Bi4O5Br2 (P21): calculated and measured properties

### Volume
| source | value | notes |
|---|---|---|
| DFT (r2SCAN) | 20.49 Å³/atom | calculated |
| lab | 19.79 Å³/atom | diffraction |